| Formula | Space group | System | Theory | Remark | Result | experiment |
|---|---|---|---|---|---|---|
| 2H-copper aluminum dioxide | P63/mmc, #194 | Mg dopant on an Al site (MgAl), biaxial ε∥ = -1% on (0001), doping level 1/8 | DFT (PBEsol) | - | total magnetic moment per cell 0.999 Bohr magnetons; highest spin magnetic moment among all atomic sites 0.110 Bohr magnetons | - |
| CdZn4Se5 | R3m, #160 | (11-20) slab, 6.2 Å slab | rev-vdW-DF2 | - | EA 4.17 eV | - |
| CdMgZn2Se4 | P-42m, #111 | - | HSE06 hybrid DFT | doubtful: it includes the strain energy of another functional's geometry | energy of mixing ΔE_mix (reference states: CdZn3Se4 and CdMg3Se4, both in space group P-43m) 4.450 meV per atom | - |
| rock salt NaCl | Fm-3m, #225 | (110) slab, 21.8 Å slab | DFT (PBE) | doubtful: it includes the strain energy of another functional's geometry | γ_surf 0.32 J/m2 | NaCl (Fm-3m): surface energy = 0.3 J/m² (single crystal) |
| Ga2AlN3 | P3m1, #156 | Hg dopant on a Ga site (HgGa) (site 2 of 2), 1 out of 8 | DFT (PBE) | - | ΔE_sub 4.98 eV | - |
| HfS2 (hafnium(IV) sulfide) | Pca21, #29 | - | DFT (PBEsol) | - | low-frequency dielectric constant 23.2 | HfS2 (CdI2 type, P-3m1): static permittivity = 23.1 (in the basal plane, 298 K, from oscillator fit to reflectance, infrared reflectance) |
| ThAg2 | P6/mmm, #191 | - | DFT (PBEsol) | - | ΔHf -0.18 eV/atom | - |
| HfTiCu2Ge2 | I4mm, #107 | (100) slab, 7.4 Å slab | DFT (PBE) | - | DOS near EF (about ±0.2 eV) 0.621 states/eV per atom | - |
| Cd2TiSnO6 | R3 | - | DFT (PBEsol) | - | lattice parameter along the a axis 5.373 Å; c-axis length 14.84 Å; crystal density 6.546 g/cc; mean NN distance 2.021 Å; average distance between Cd and its 6 nearest neighbours 2.324 Å | - |
| hcp copper | - | - | DFT (PBEsol) | - | DOS near EF (about ±0.2 eV) 0.322 states/eV per atom; Fermi velocity averaged over the Fermi surface 9.676 10⁵ m/s | - |
| SnGeS2 | Cm, #8 | (010) slab, 3.9 Å slab | DFT-LDA | - | ionization energy 4.98 eV | - |
| Ag2InGaSe4 | I-4, #82 | - | r2SCAN meta-GGA | - | cell volume per atom 26.5 Å^3/atom | - |
| ScAlN2 | R-3m, #166 | - | HSE06 hybrid DFT | - | computed band-gap energy 1.61 eV | - |
| HfNbCN | R3m | (11-20) surface, 4.7 Å film | r2SCAN+rVV10 | doubtful | DOS near EF (about ±0.2 eV) 0.398 states/eV per atom | - |
| ZrSiC2 | P63mc, #186 | (11-20) slab, 6.7 Å slab | DFT (PBEsol) | - | computed band-gap energy 0.85 eV | - |
| hcp elemental iron | P63/mmc, #194 | (0001) slab, 9.6 Å slab | DFT (PBEsol) | doubtful | work function 5.29 eV | Fe (α): work function = 4.5 eV (polycrystal, from Richardson plot, thermionic emission) |
| paraelectric SbSI | Pnma | Ge substituting for Sb, 1 in 8 | DFT-LDA | doubtful: the moment doesn't fit the electron count, so bands are partly filled on this k-mesh | total magnetic moment per cell 0.667 Bohr magnetons; highest spin magnetic moment among all atomic sites 0.179 Bohr magnetons | - |
| GeSiN2O | Cm | neutral Si vacancy, 30-atom cell | DFT (PBEsol) | doubtful | highest spin magnetic moment among all atomic sites 0.387 Bohr magnetons | - |
| TiNi2Al | Fm-3m, #225 | neutral missing Ni atom (VNi), supercell size: 32 atoms | r2SCAN meta-GGA | - | DOS near EF (about ±0.4 eV) 0.760 states/eV per atom | - |
| GeSb2Se2Te2 | R3m, #160 | free-standing 2D crystal, 2 ML | DFT-LDA | doubtful | work function 4.74 eV | - |
| WSSe | Cm, #8 | - | HSE06@PBE | - | computed band-gap energy 1.42 eV | WSSe (P3m1): optical gap = 1.9 eV (film, 1 layer, 0 K, photoluminescence) |
| GaAl5P6 | Pmm2, #25 | - | DFT (PBE) | - | cell volume per atom 20.9 Å^3/atom | - |
| RuNiGe2 | P21, #4 | (100) slab, 4.8 Å slab | DFT-LDA | doubtful: it includes the strain energy of another functional's geometry | γ_surf 1.86 J/m2 | - |
| BiSc2InN4 | P4/mmm | - | DFT (PBEsol) | - | DOS near EF (about ±0.4 eV) 0.139 states/eV per atom | - |
| Mg3Cu5 | Amm2, #38 | (010) slab, 6.0 Å slab | DFT (PBEsol) | doubtful: the k-mesh, or the interpolation on it, may be too coarse | DOS near EF (about ±0.2 eV) 0.437 states/eV per atom | - |
| Mg2AlIn | P2/m | - | r2SCAN meta-GGA | - | DOS near EF (about ±0.4 eV) 0.365 states/eV per atom | - |
| Zr3CN | R3c, #161 | F dopant on a C site (FC), 1 out of 6 | r2SCAN+D3(BJ)-ATM | - | DOS near EF (about ±0.4 eV) 0.530 states/eV per atom | - |
| RuFe2Ni | P4/mmm, #123 | - | r2SCAN meta-GGA | doubtful: it includes the strain energy of another functional's geometry | ΔHf 0.03 eV/atom | - |
| Ba2GeSi | Amm2, #38 | - | DFT (PBEsol) | - | lattice parameter along the a axis 4.168 Å; b lattice parameter 4.984 Å; c-axis length 11.98 Å; crystal density 5.009 g/cc; mean NN distance 2.966 Å; minimum distance between any two atoms 2.548 Å | - |
| Sr2LaIn | Fm-3m, #225 | - | RPBE | - | ΔHf -0.05 eV/atom | - |
| TiTaSi4 | Amm2, #38 | (010) slab, 5.3 Å slab | DFT (PBE) | - | work function 4.80 eV | - |
| Mg2Pb2SSe3 | P1, #1 | - | HSE06@PBE | - | computed widest gap in the density of states around EF 1.313 eV; computed electronic gap between occupied and empty levels 1.313 eV | - |